{"formula": "LiTaS₃", "sg": "Pnma", "xc": "r2SCANh", "calculated VBM–CBM gap [eV]": 1.0}
{"formula": "In₂Te", "sg": "Cmcm", "case": "at 2 gigapascals", "xc": "hybrid DFT (HSE06)", "calculated VBM–CBM gap [eV]": 0.0}
{"formula": "LaSeI", "sg": "Pnma", "xc": "MN12-SX", "calculated VBM–CBM gap [eV]": 3.6}
{"formula": "Y₂MnZrS₆", "sg": "R3", "case": "(10-10)-plane biaxial strain: -1.6%", "xc": "PBEsol+DMFT", "calculated VBM–CBM gap [eV]": 1.8}
{"formula": "MgCdZnHgTe₄", "sg": "Pmm2", "case": "uniaxial [010] strain of -2%", "xc": "mBJ", "calculated VBM–CBM gap [eV]": 1.4}
{"formula": "TiPtO₄", "sg": "P2/m", "xc": "r2SCAN+D3(BJ)", "remark": "doubtful: the gap is so narrow that the bands may be crossed or inverted", "calculated VBM–CBM gap [eV]": 0.1}
{"formula": "MoIrNi", "sg": "P2₁/m", "xc": "HSEsol", "calculated VBM–CBM gap [eV]": 0.0}
{"formula": "CH₃SnNO", "sg": "Pnma", "xc": "SCAN+rVV10", "calculated VBM–CBM gap [eV]": 5.0}
{"formula": "K2Mg2SbBi", "sg": "Pmma", "xc": "DFT-PBEsol", "calculated VBM–CBM gap [eV]": 0.9}
{"formula": "RhNiSi₃Ge", "sg": "Cm", "xc": "hybrid DFT (HSE06)", "calculated VBM–CBM gap [eV]": 0.0}
{"formula": "MgAsP", "sg": "C222", "case": "+0.75% [001]/[010] shear strain", "xc": "hybrid DFT (HSE06)", "calculated VBM–CBM gap [eV]": 1.8}
{"formula": "NaBaTiBiO6", "sg": "F-43m", "xc": "hybrid DFT (HSE06)", "calculated VBM–CBM gap [eV]": 2.3}
{"formula": "Ta₃Ru", "sg": "Pm-3n", "xc": "hybrid DFT (HSE06)", "calculated VBM–CBM gap [eV]": 0.0}
{"formula": "ZrPt₂SSe₅", "sg": "P3m1", "case": "in the VPt₂SSe₅ lattice", "xc": "DFT (LDA)", "calculated VBM–CBM gap [eV]": 0.0}
{"formula": "Sc2Bi2Sb2Te9", "sg": "Cm", "xc": "r2SCANh", "calculated VBM–CBM gap [eV]": 1.1}
{"formula": "Ag₃NbSeTe₃", "sg": "R3m", "xc": "DFT (LDA)", "calculated VBM–CBM gap [eV]": 1.0}
{"formula": "Ni₉Al₂Si", "sg": "P4/mmm", "case": "at 3 gigapascals", "xc": "DFT (LDA)", "calculated VBM–CBM gap [eV]": 0.0}
{"formula": "SnC", "sg": "P2₁/m", "case": "at 2.5 gigapascals", "xc": "hybrid DFT (HSE06)", "calculated VBM–CBM gap [eV]": 0.0}
{"formula": "C", "sg": "R-3m", "case": "+1% strain along [0001], no Poisson relaxation", "xc": "HSE12s", "calculated VBM–CBM gap [eV]": 0.0, "experimental value": "C (diamond, Fd-3m): band gap = 5.45 eV (undoped)"}
{"formula": "C₁₀H₁₄MgN₄O₈", "sg": "P-1", "case": "(001)-plane biaxial strain: -1.5%", "xc": "HSE06+D3", "calculated VBM–CBM gap [eV]": 4.8}
{"formula": "La3B2C2O2", "sg": "C2/m", "xc": "DFT (r2SCAN)", "calculated VBM–CBM gap [eV]": 0.0}
{"formula": "La2Cu2AlGa5", "sg": "Amm2", "case": "-2.4% uniaxial strain along [001]", "xc": "HISS+SOC", "calculated VBM–CBM gap [eV]": 0.0}
{"formula": "YWF₆", "sg": "Fm-3m", "case": "(001)-plane biaxial strain: -0.5%", "xc": "DFT-PBEsol", "calculated VBM–CBM gap [eV]": 0.0}
{"formula": "LiCuAg₂Cl₄", "sg": "Pmm2", "xc": "GFN1-xTB (tight binding)", "calculated VBM–CBM gap [eV]": 2.2}
{"formula": "PdNiGe", "sg": "P4/nmm", "xc": "vdW-DF2", "calculated VBM–CBM gap [eV]": 0.0}
{"formula": "Ti₄PtS₁₀", "sg": "C2/m", "xc": "hybrid DFT (HSE06)", "calculated VBM–CBM gap [eV]": 0.8}
{"formula": "Mg₇Zn", "sg": "P-6m2", "case": "uniaxial [1-100] strain of -1%", "xc": "DFT-PBEsol", "calculated VBM–CBM gap [eV]": 0.0}
{"formula": "Ca₂ScAg₄Ge₃", "sg": "P-4m2", "xc": "hybrid DFT (HSE06)", "calculated VBM–CBM gap [eV]": 0.0}
{"formula": "CoAg₂Al₂", "sg": "Imm2", "xc": "DFT (r2SCAN)", "calculated VBM–CBM gap [eV]": 0.0}
{"formula": "GaInAl₂N₄", "sg": "C2/m", "case": "+1.5% strain along [001], no Poisson relaxation", "xc": "hybrid DFT (HSE06)", "calculated VBM–CBM gap [eV]": 3.3}
{"formula": "ScAuSnS₄", "sg": "Imma", "xc": "hybrid DFT (HSE06)", "calculated VBM–CBM gap [eV]": 0.6}
{"formula": "NbS₂", "sg": "P-6m2", "case": "at 4 gigapascals", "xc": "rev-vdW-DF2", "calculated VBM–CBM gap [eV]": 0.0, "experimental value": "NbS2 (P63/mmc) at ambient pressure: band gap = 0 eV (a metal, no gap)"}